[DFT-HSE06] Ga2SnTe4 [I-4]: computed energy band gap = 0.8 eV
[r2SCAN+U ΔSCF, scaled to measurement] SrY2O4 [Pnma]: estimated position of the lowest-energy 4f–5d absorption of trivalent cerium = 2.60 eV
[DFT-HSE06] orthorhombic LaN₂OTa [Fmmm]: n-type Fermi surface complexity factor N_v*K* from HSE06 = 5.8, m_e* (HSE06, lightest direction) = 0.21 m₀, largest principal electron effective mass (HSE06) = 5.38 m₀, smallest HSE06 direct gap between the first and second conduction bands near the band edge = 0.16 eV, assured N_v*K* for electrons (HSE06) = 3.9, assured HSE06 electron DOS effective mass = 0.84 m₀
[DFT-r2SCAN] Ca3GaN3 [P63/m], (0001) surface: valence band maximum below the vacuum level = 4.1 eV
[r2SCAN+rVV10] Ga2BiP [I-42d], interstitial Mg (remark: with one Ga atom pushed out of its site, with the framework broken): binding energy of an extra magnesium atom to the host lattice = -1.32 eV
[DFT-r2SCAN] 4H-SiC [P63mc]: electronic dielectric permittivity ε_el (r2SCAN meta-GGA) = 6.62; vs experiment: electronic permittivity = 6.78 (4-layer polytype, along c, fit to measured refractive indices)
[DFT-r2SCAN] hexagonal AsCaCu [P6₃/mmc] (remark: −2.42 eV on another face): Cl adsorption energy (r2SCAN) = -2.67 eV
[DFT-r2SCAN] tetragonal BiSr₂(101) surface [I4/mmm]: work function Φ = 2.3 eV
[r2SCAN+rVV10] monoclinic IrNiSb₆ [C2/m]: magnetic moment per atom = 0.0 μB per atom
[DFT-r2SCAN] monoclinic GdMoO₆Sr₂ [P2₁/c]: D_calc = 6.16 g/cm³, formation energy with respect to competing phases = 20 meV/atom, atomization energy per atom = 6.03 eV/atom
[r2SCAN+rVV10] 1T-SiTe₂ [P3̄m1]: heat of formation = 0.0 eV/atom
[DFT-HSE06] BaCaFeN2 [C2/m]: computed E_g^dir = 1.73 eV, computed band-gap energy (incl. SOC) = 1.70 eV